DFT results

DFT-PBEsol run on Pt2Si3 (P63/mmc), (0001) surface, 6.0 Å film finished: surface energy per unit area = 1.37 J/m²
DFT-PBEsol run on Ga3CaSr2Ge3H3 (R3) finished: mean atomic volume = 18.0 Å3/atom
PBE+D3(BJ) run on ordered WSe1.5S0.5 (Cm), two-dimensional crystal, 2 layers finished: cleavage energy E_cl = 0.59 J/m²
DFT-PBEsol run on KBiPb (Imma) finished: calculated band gap = 0.00 eV
HSEsol run on CuRbTe (P4/nmm) finished: calculated lowest direct band-gap energy E_dir = 1.453 eV
DFT (LDA) run on ordered In0.5Ga0.5Se0.5Te0.5 (R3m) finished: average electron effective mass = 0.06 m_0
vdW-DF-cx run on ordered Rb0.25Na0.75MgF3 (Im-3m) (remark: doubtful) finished: m_h* (harmonic average over directions) = 3.284 m_0
DFT-PBE run on ordered Mg0.5Zn0.5O (P3m1), (11-20) face, 4.9 Å film finished: calculated band gap = 2.38 eV; vs observed: Mg0.5Zn0.5O (alloy, P63mc): band gap 4.5 eV (film)
HSEsol run on Al3PAs2 (P3m1), (11-20) surface, 6.0 Å film finished: electron affinity (EA) = 4.98 eV
DFT-PBE run on W3S4Se2 (Cm), neutral tungsten-on-selenium antisite defect (W_Se) (site 2 of 2), 27-atom cell, from the pure elements (remark: doubtful: it includes the strain energy of another functional's geometry) finished: ΔE_f = 5.65 eV
DFT-r2SCAN run on Al2RhLi (Fm-3m) finished: length of lattice vector a = 5.991 Å; vs observed: a = 5.977 Å (diffraction)
DFT-PBEsol run on NbP (I41md), (110) face, 5.9 Å film finished: electron work function = 3.88 eV
DFT-r2SCAN run on VWNb2O8 (Cmm2), (010) face, 6.8 Å film (remark: not the ground state) finished: surface energy per unit area = 1.04 J/m²
DFT-PBE run on Ge5Si4C3 (Cm) finished: DOS within ~0.4 eV of E_F = 0.103 states/eV per atom
DFT-PBEsol run on In3Cd3ZnMg (P1) finished: mass density = 7.396 g/cm3, average nearest-neighbor distance = 3.028 Å, length of lattice vector a = 5.524 Å, lattice parameter b = 8.111 Å, c-axis length = 8.278 Å, average nearest-neighbor distance around Mg (CN = 12) = 3.147 Å
PET-OMAD-S (machine-learned potential) run on ordered SnSe1.75S0.25 (R3m) finished: mean atomic volume = 25.6 Å3/atom
TPSS run on PdPtFe2 (I4/mmm), neutral palladium-site vacancy (V_Pd), 32-atom cell, from the pure elements (remark: doubtful: it includes the strain energy of another functional's geometry) finished: ΔE_f = 2.17 eV
WC run on Co2Sr2O5 (P4/mmm), substitutional nitrogen on the oxygen site (N_O) (site 2 of 2), 20% N finished: total spin magnetic moment of the cell = 4.225 Bohr magnetons, maximum spin magnetic moment on a single atom = 1.829 Bohr magnetons
r²SCAN+D3(BJ) run on InGaSe2 (P3m1), sheet, 2 layers (remark: doubtful) finished: electron affinity (EA) = 4.59 eV
SCAN run on 3C-SiC (F-43m) finished: mean atomic volume = 10.3 Å3/atom; vs observed: volume 10.35 Å³/atom (diffraction)
DFT-PBEsol run on ordered Ga0.5Al0.5 (Pm), neutral gallium-site vacancy (V_Ga) (next to 9 Al and 3 Ga), 32-atom cell, Ga-rich finished: ΔE_f = 0.53 eV
MACE-MPA-0 (machine-learned potential) run on Ti2Ni (Fm-3m) finished: ΔE_f = 0.03 eV/atom; vs observed: Ti2Ni (Fd-3m): formation enthalpy -75.9 kJ/mol (solution calorimetry in liquid Al)
MS2 run on ordered Sn0.1875Ge0.125Si0.6875 (Cm), neutral tin-on-germanium antisite defect (Sn_Ge) (next to 1 Si and 3 Sn), 48-atom cell, from the pure elements (remark: doubtful: it includes the strain energy of another functional's geometry) finished: ΔE_f = 0.58 eV
MACE-MPA-0 (machine-learned potential) run on ordered In0.6Ga0.4As (Cm), neutral interstitial lithium (Li_i), 30-atom cell, from the pure elements finished: ΔE_f = -0.36 eV
DFT (LDA) run on TiNiSi2 (Pmn21), (100) surface, 5.7 Å film finished: surface energy per unit area = 1.84 J/m²
rev-vdW-DF2 run on NbWMo2S8 (P3m1), neutral S vacancy (site 4 of 8), 36-atom cell finished: DOS within ~0.4 eV of E_F = 0.210 states/eV per atom
DFT-r2SCAN run on spinel CdCr2S4 (Fd-3m), neutral Cr vacancy, 28-atom cell finished: average nearest-neighbor outward relaxation at the defect site = 0.132 Å, max. displacement of host atoms = 0.162 Å
DFT-r2SCAN run on ordered AlP0.8As0.2 (Imm2), (100) face, 7.8 Å film finished: average nearest-neighbor distance = 2.337 Å, slab thickness between the outermost nuclei = 6.486 Å, shortest interatomic distance = 2.313 Å
DFT-PBEsol run on PtIr (P4/mmm) finished: ρλ product along [001] = 3.546 10⁻¹⁶ Ω m², ΔE_mix vs. Fm-3m Pt and Fm-3m Ir = 109.1 meV atom⁻¹
DFT (LDA) run on Sn2GeSi5 (Pm) finished: mean atomic volume = 23.1 Å3/atom
DFT-r2SCAN run on In2AlP3 (P3m1), neutral In interstitial, 24-atom cell, from the pure elements finished: ΔE_f = 4.39 eV
HSE06@PBE run on GaAlO3 (R3c), (11-20) surface, 9.8 Å film finished: calculated lowest direct band-gap energy E_dir = 3.963 eV; vs observed: GaAlO3 (alloy, R-3c): band gap 6.45 eV (film, XPS energy-loss onset)